Simulation summary

Formula & Space group & Case & lab value & Method & Remark & Electron affinity [eV] \\
\hline
B2 KCl & Pm-3m & (110) surface, 13.6 Å film & KCl (Fm-3m): electron affinity = 0.6 eV (published photoelectric threshold minus luminescence-excitation gap) & DFT-PBE & - & 1.35 \\
PbSe & Cmcm & sheet, 4 layers & PbSe (Fm-3m): electron affinity = 4.2 eV & DFT-PBE & - & 3.37 \\
Ag2InGaSe4 & I-4 & (100) surface, 6.0 Å film & - & HSE06@PBE & - & 4.64 \\
wurtzite CdTe(10$\bar{1}$0) surface & - & film 11.9 angstroms in thickness & CdTe (zinc blende, F-43m): electron affinity = 4.3 eV & DFT-PBE & - & 3.90 \\
In$_{2}$AlSbAs$_{2}$(11$\bar{2}$0) surface & P3m1 & film 4.4 angstroms in thickness & - & PBE+D3(BJ) & - & 3.66 \\
alpha-cristobalite-like CO$_{2}$(001) surface & - & film 16.9 angstroms in thickness & - & r2SCAN+D3(BJ) & - & 3.12 \\
α-quartz GeO$_{2}$(0001) surface & P3$_{2}$21 & film 7.6 angstroms in thickness & - & r2SCAN+D3(BJ) & - & 5.41 \\
LaSi$_{2}$TaO$_{8}$(100) surface & I$\bar{4}$m2 & film 10.3 angstroms in thickness & - & DFT-PBE & - & 3.83 \\
Ag$_{2}$ClBr(11$\bar{2}$0) surface & R$\bar{3}$m & film 5.9 angstroms in thickness & - & HSE06@PBE & - & 4.40 \\
BiSbSe3 & R3m & sheet, 3 layers & - & PBE+D3 & doubtful & 5.09 \\
Ga$_{6}$Te$_{5}$Se & - & two-dimensional crystal & - & DFT-r2SCAN & doubtful & 3.75 \\
Sb$_{2}$SeTe$_{2}$ & R3m & two-dimensional crystal, 1-layer & - & PBE+D3(BJ) & doubtful & 4.56 \\
InAlN$_{2}$(110) surface & I$\bar{4}$2d & film 10.0 angstroms in thickness & - & PW91 & - & 4.31 \\
LaCuOS(100) surface & P4/nmm & film 7.9 angstroms in thickness & - & DFT-r2SCAN & - & 2.10 \\
Cd$_{2}$HgS$_{2}$Te(11$\bar{2}$0) surface & P3m1 & film 6.4 angstroms in thickness & - & DFT-PBEsol & - & 4.28 \\
LiInBr$_{2}$I$_{2}$ & P2/m & two-dimensional crystal, 2 monolayers & - & PBE+D3 & - & 5.09 \\